Simulation summary

Pb2LaNbO6 (space group Fm-3m), on the lattice of Ba2LaNbO6 by r2SCAN meta-GGA -> calculated band gap 1.99 eV
AgBiO2 (space group P4mm), at 6 GPa by DFT (PBE) -> calculated band gap 0.00 eV
HgAl2S4 (space group Fd-3m) by HSE06 hybrid DFT -> calculated band gap 2.43 eV
Zr<sub>2</sub>GeSiS<sub>2</sub> (space group P-4m2, no. 115) by BLYP -> formation energy -1.05 eV/atom
orthorhombic nickel germanide, +1.6% equibiaxial strain in (010) by DFT (PBE) -> density of states within about 0.2 eV of the Fermi level 0.311 states/eV per atom, mean in-plane stress, positive in tension 2.061 GPa
NbV<sub>3</sub>C<sub>2</sub>N<sub>2</sub> (space group Pmm2, no. 25) by DFT (PBE) -> density of states within about 0.2 eV of the Fermi level 0.711 states/eV per atom
In<sub>4</sub>SbAs<sub>3</sub> (space group P-43m, no. 215) by r2SCAN+D3(BJ)-ATM -> shear modulus (Hill average) 25.83 GPa, Young's modulus (Hill average) 66.95 GPa, elastic constant C11 77.57 GPa, elastic constant C12 43.37 GPa, elastic constant C44 34.05 GPa, Poisson's ratio (Hill average) 0.296
Nb<sub>2</sub>TiVO<sub>8</sub> (space group Cm, no. 8), -1.5% uniaxial deformation along [010] by MACE-MPA-0 (machine-learned potential) -> energy relative to the unstrained cell 1.511 meV/atom, uniaxial stress, positive in tension -2.380 GPa
Ba2SrTi3O9 (space group Cmmm), +1.6% uniaxial strain along [100] by SevenNet-l3i5 (machine-learned potential) -> energy relative to the unstrained cell 2.528 meV/atom, uniaxial stress, positive in tension 3.926 GPa
TcN (space group Pm-3m) by AM05 (remark: doubtful: it includes the strain energy of another functional's geometry) -> energy relative to the NiAs type structure -97.91 meV/atom
Ta2O5 (space group Pbam) by DFT (PBE) -> volume 17.9 Å³/atom [experimental value: Ta2O5 (Pmmm): volume 12.73 Å³/atom (diffraction)]
MoCrC2S2 (space group P2/m) by r2SCAN meta-GGA -> density of states within about 0.2 eV of the Fermi level 0.448 states/eV per atom
Na<sub>4</sub>Li<sub>2</sub>FeO<sub>4</sub> (space group P4<sub>2</sub>/nmc, no. 137) by PBE+U -> magnetic moment 0.36 μB/atom
BiSbSeTe2, sheet by DFT-LDA -> lowest optical phonon at the zone centre (negative if imaginary) 44.17 cm⁻¹
Sc<sub>3</sub>Al<sub>2</sub>N<sub>5</sub> (space group C2/m, no. 12), -1.5% equibiaxial strain in (100) by PET-OMAD-S (machine-learned potential) -> energy relative to the unstrained cell 6.907 meV/atom, mean in-plane stress, positive in tension -7.484 GPa
hexagonal sodium bismuthide (space group P6<sub>3</sub>/mmc, no. 194) by DFT (PBEsol) -> density 3.782 g/cm³, mean distance to the nearest neighbour 3.163 Å, lattice constant a 5.411 Å, lattice constant c 9.628 Å, mean distance from the Bi site to its 11 nearest neighbours 3.351 Å [experimental value: density 3.7 g/cm³ (X-ray density), a = 5.448, c = 9.655 Å (Na3As type)]